First-principles data

Task: estimate the LDA result for a neutral Ni vacancy in YNiCu (space group Pmma) (24-atom cell).
Answer: density of states within about 0.4 eV of the Fermi level 0.650 states/eV per atom

Q: What does HSE06 give for Co7Pd4Ni5 (space group Pmm2) (remark: doubtful: the cell isn't fully relaxed)?
A: The density of states within about 0.4 eV of the Fermi level is 0.329 states/eV per atom, the spin polarisation near the Fermi level is -31.95 % and the largest spin moment on one atom is 2.445 μB.

Q: What does HSE06 give for In2GaSb3 (space group C2/m)?
A: The density of states within about 0.4 eV of the Fermi level is 0.519 states/eV per atom.

Q: What does HSE06 give for the (100) surface plane of IrPd3 (space group I4/mmm) (3.9 Å thick layer)?
A: The density of states within about 0.2 eV of the Fermi level is 1.168 states/eV per atom.

Task: estimate the N12 result for a neutral Mo vacancy (VMo) (next to 3 Se and 3 Te) in Mo2SSe2Te (space group P-6m2) (36 atoms per supercell).
Answer: theoretical gap between filled and empty levels 0.000 eV

Q: What does PBEsol give for AgZnVO4 (space group I-4)?
A: The elastic constant C33 is 85.32 GPa, the elastic constant C44 is 18.78 GPa, the Poisson's ratio (Hill average) is 0.388, the longitudinal speed of sound in a polycrystal is 4.302 km/s, the transverse speed of sound in a polycrystal is 1.840 km/s and the elastic Debye temperature is 251.3 K.

Task: estimate the HSE06 result for Mg8O2AsS5 (space group P1) (pair in the close arrangement).
Answer: theoretical widest gap near the Fermi level 2.173 eV, theoretical gap between filled and empty levels 2.173 eV and interaction energy of the pair (negative for attraction) -1.349 eV

Q: What does HISS give for the (11-20) surface plane of YScAl2N4 (space group R3m) (6.2 Å thick layer)?
A: The theoretical band gap is 2.92 eV.

Task: estimate the PBEsol result for an Ag dopant on a Cu site (AgCu) in HfCu4Al (space group F-43m) (1 out of 16).
Answer: density of states within about 0.4 eV of the Fermi level 0.443 states/eV per atom

Task: estimate the r2SCAN result for a Fe dopant on a Cr site (FeCr) in L21 CrCo2Ga (1 out of 8).
Answer: density of states within about 0.4 eV of the Fermi level 0.821 states/eV per atom, spin polarisation near the Fermi level 43.66 %, net spin moment of the cell 27.13 μB and largest spin moment on one atom 2.964 μB

Q: What does PBEsol give for the neutral Ca self-interstitial (Ca_i) in Ca6As3O2 (space group I4/mmm) (33 atoms per supercell)?
A: The density of states within about 0.4 eV of the Fermi level is 0.361 states/eV per atom.

Q: What does N12 give for Lu substituting for Y in Y3Ge5 (space group P-62c) (1 in 12) (remark: doubtful: it includes the strain energy of another functional's geometry)?
A: The substitution energy is 0.26 eV.

Q: What does PET-OMAD-S (machine-learned potential) give for the (11-20) surface plane of CsSnSbBr6 (space group P312) (11.2 Å thick layer)?
A: The surface energy is 0.08 J/m².

Task: estimate the r2SCAN+SOC result for the (10-10) surface plane of LuIrSn (space group P-62m) (19.3 Å thick layer) (remark: doubtful: it includes the strain energy of another functional's geometry).
Answer: surface energy 1.57 J/m²

Task: estimate the HSE06 result for a neutral Al vacancy (VAl) (site 5 of 8) in Al8PAs3Sb4 (space group Pm) (32 atoms per supercell).
Answer: theoretical gap between filled and empty levels 0.000 eV

Task: estimate the SevenNet-l3i5 (machine-learned potential) result for a Sc dopant on a Co site (ScCo) in Fe2CoGe (space group F-43m) (1 out of 8).
Answer: substitution energy -0.01 eV

Task: estimate the r2SCAN result for Sr3Ag2 (space group R-3).
Answer: lattice constant a 10.01 Å and lattice constant c 18.57 Å
When Sr3Ag2 (R-3) is measured, a = 9.962, c = 18.61 Å (diffraction).

Q: What does r2SCAN give for a Se dopant on a Cd site (SeCd) in chalcopyrite CdSnAs2 (1 out of 8)?
A: The theoretical gap between filled and empty levels is 0.180 eV.

Task: estimate the PBEsol result for MgCd2Hg2Se5 (space group I-4m2).
Answer: formation energy -0.54 eV per atom

Task: estimate the r2SCAN+SOC result for PdZn3 (space group I4/mmm).
Answer: theoretical band gap 0.00 eV

Task: estimate the PBEsol result for Ge substituting for S (site 2 of 2) in Sc2S3 (space group Fddd) (1 in 24) (remark: doubtful).
Answer: theoretical widest gap near the Fermi level 0.204 eV
When undoped Sc2S3 (Fddd) is measured, the band gap is 2.8 eV.

Task: estimate the HSE12s result for MgScPd6 (space group P4/mmm).
Answer: density of states within about 0.4 eV of the Fermi level 0.532 states/eV per atom

Task: estimate the LDA result for the (100) surface plane of Tl4InBr5 (space group I4/m) (20.7 Å thick layer).
Answer: ionization energy 5.49 eV

Task: estimate the r2SCAN result for a P dopant on a C site (PC) in Nb2CN (space group P63/mmc) (1 out of 8).
Answer: lattice constant a 3.157 Å, lattice constant c 10.68 Å, mean distance from the doped site to its 6 nearest neighbours 2.463 Å and change in volume per atom 2.692 %

Task: estimate the PBEsol result for neutral O in an interstitial position (O_i) in fcc Al (relative to the pure elements, supercell of 27 atoms) (remark: doubtful).
Answer: formation energy -3.65 eV

Q: What does r2SCAN give for ZrVSi2O7 (space group C2)?
A: The largest spin moment on one atom is 2.587 μB.

Task: estimate the PBEsol result for a Sb dopant on a W site (SbW) in D019 WIr3 (doped with 16.7% antimony).
Answer: density of states within about 0.4 eV of the Fermi level 0.537 states/eV per atom

Q: What does PBEsol give for RuRh8 (space group I4/mmm)?
A: The lowest optical phonon at the zone centre (negative if imaginary) is 150.1 cm⁻¹.

Task: estimate the rVV10 result for a sheet of Cu2Bi2O2SSe (space group P4mm) (2 monolayers) (remark: doubtful).
Answer: work function 6.08 eV

Task: estimate the r2SCAN result for Ti2TaGe6 (space group C222).
Answer: density of states within about 0.4 eV of the Fermi level 0.324 states/eV per atom

Q: What does rMS-RPBEl give for Au4Ag3Al (space group P4/mmm)?
A: The density of states within about 0.2 eV of the Fermi level is 0.271 states/eV per atom.

Q: What does HISS give for the (001) surface plane of Mg4Co (space group C2/c) (15.6 Å thick layer)?
A: The theoretical band gap is 0.00 eV.